DFT results

Rb2CdMnF6 (rubidium cadmium manganese fluoride) (Fm-3m); r²SCAN+U; VB1–VB2 splitting in the spin channel of the VBM 0.29 eV
monoclinic C<sub>9</sub>H<sub>14</sub>O<sub>5</sub> (P2<sub>1</sub>, monoclinic); r²SCAN+rVV10; per-atom electron population of the occupied C(2p) states 2.6; mean energy of the filled carbon 2p states measured from the valence band edge -4.64 eV; per-atom electron population of the occupied H(1s) states 0.7; mean energy of the filled hydrogen 1s states measured from the valence band edge -4.70 eV; per-atom electron population of the occupied O(2p) states 4.5; mean energy of the filled oxygen 2p states measured from the valence band edge -3.53 eV
trigonal Ac<sub>3</sub>ScRh<sub>2</sub>O<sub>9</sub> (P-3m1, trigonal); DFT-HSE06; calculated minimum vertical gap between the valence and conduction bands 2.97 eV; calculated energy gap including spin-orbit interaction 2.96 eV; calculated SOC-corrected minimum direct gap 2.96 eV
C5H2Cl2N4 (P212121); DFT-HSE06; calculated band gap 4.29 eV
orthorhombic Ca<sub>2</sub>RhP (Amm2, orthorhombic); DFT-r2SCAN; small-sphere absorption in water over the 400–700 nm range 18 μm²/μm³; small-sphere absorption in water over the 700–1350 nm range 3.5 μm²/μm³
tetragonal CrPd<sub>12</sub>Te<sub>3</sub> (P4/mmm, tetragonal); DFT-r2SCAN; maximum integrated spin magnetization within an atomic sphere 3.54 Bohr magnetons
monoclinic C<sub>12</sub>H<sub>7</sub>N<sub>2</sub>O<sub>7</sub>Pr (Cc, monoclinic); r²SCAN+rVV10; modulus of rigidity (G) 14.4 GPa; Young's modulus 38.0 GPa; Poisson ratio (ν) 0.32; mass density 2.47 g/cm^3; modulus of hydrostatic compression 30.4 GPa; elastic anisotropy (universal index) 2.2
Chevrel LiMo<sub>6</sub>Se<sub>8</sub>; DFT-r2SCAN; Fermi-level density of states 0.64 per eV per atom
C16H18O2 (Fdd2); r²SCAN+rVV10; modulus of rigidity (G) 4.5 GPa; Young's modulus 11.9 GPa; Poisson ratio (ν) 0.32; mass density 1.26 g/cm^3; modulus of hydrostatic compression 10.8 GPa; elastic anisotropy (universal index) 0.98
orthorhombic Ti<sub>3</sub>Pt<sub>3</sub>Zn<sub>2</sub> (Immm, orthorhombic); DFT-r2SCAN; per-atom electron population of the occupied Ti(3d) states 3.0; centre of gravity of the occupied Ti 3d states with respect to the Fermi energy -2.09 eV; per-atom electron population of the occupied Pt(5d) states 9.0; centre of gravity of the occupied Pt 5d states with respect to the Fermi energy -4.04 eV; per-atom electron population of the occupied Zn(3d) states 9.9; centre of gravity of the occupied Zn 3d states with respect to the Fermi energy -7.61 eV
tetragonal Ta<sub>5</sub>Cr<sub>4</sub>Mn (P4/mmm, tetragonal); DFT-r2SCAN; per-atom electron population of the occupied Ta(5d) states 4.0; centre of gravity of the occupied Ta 5d states with respect to the Fermi energy -2.28 eV; per-atom electron population of the occupied Cr(3d) states 5.2; centre of gravity of the occupied Cr 3d states with respect to the Fermi energy -1.57 eV; per-atom electron population of the occupied Mn(3d) states 6.0; centre of gravity of the occupied Mn 3d states with respect to the Fermi energy -1.70 eV
monoclinic Ta<sub>5</sub>S<sub>8</sub> (C2/m, monoclinic); DFT-HSE06; magnitude of the largest Ta magnetic moment within atomic spheres 0.38 Bohr magnetons
monoclinic U<sub>2</sub>ClF<sub>6</sub> (C2/m, monoclinic); r²SCAN+U; closest U–F contact distance 2.31 angstrom; closest U–Cl contact distance 2.74 angstrom
CsMnIO6 (P312); DFT-r2SCAN; mean atomic volume 16.8 Å^3/atom
orthorhombic EuAuIn<sub>4</sub> (Cmcm, orthorhombic); DFT-r2SCAN; bulk elastic modulus 56 GPa
PdF2 (P3121); DFT-r2SCAN; average QTAIM charge of Pd 1.17 e; average QTAIM charge of F -0.59 e
trigonal RbNiIO<sub>6</sub> (P312, trigonal); DFT-r2SCAN; electron band mass 4.70 m_e
tetragonal Sr<sub>3</sub>Mn<sub>2</sub>O<sub>6</sub> (I4/mmm, tetragonal); r²SCAN+U; bulk elastic modulus 128 GPa
tetragonal Sr<sub>4</sub>IrAu (P4/mmm, tetragonal); DFT-r2SCAN; heat of formation -0.39 eV per atom
Y3NiIn3Si2 (P-62m); DFT-r2SCAN; mean atomic volume 21.1 Å^3/atom
tetragonal Ag<sub>6</sub>ZnSb (P4/mmm, tetragonal); DFT-r2SCAN; unscreened Drude plasma energy 6.68 eV; minimum unscreened ħω_p over polarizations 6.57 eV; plasmonic quality factor −ε<sub>1</sub>/ε<sub>2</sub> at 633 nm 1.5; solar absorptance α<sub>s</sub> (opaque) 23 %; luminous transmittance T<sub>lum</sub> for a 10 nm thin film 36 %; energy width ΔE of the hyperbolic window 0.00 eV
orthorhombic Ca<sub>3</sub>Rh<sub>2</sub>Ga<sub>3</sub> (Pnma, orthorhombic); DFT-r2SCAN; bulk elastic modulus 66 GPa
triclinic RuSi<sub>4</sub>P<sub>4</sub> (P1, triclinic); DFT-r2SCAN; r²SCAN energy gap without spin-orbit interaction 1.66 eV [experiment: optical gap 1.9 eV (at an unstated temperature, by diffuse reflectance)]
NiP3O9 (Pccn); r²SCAN+U; electron band mass 1.50 m_e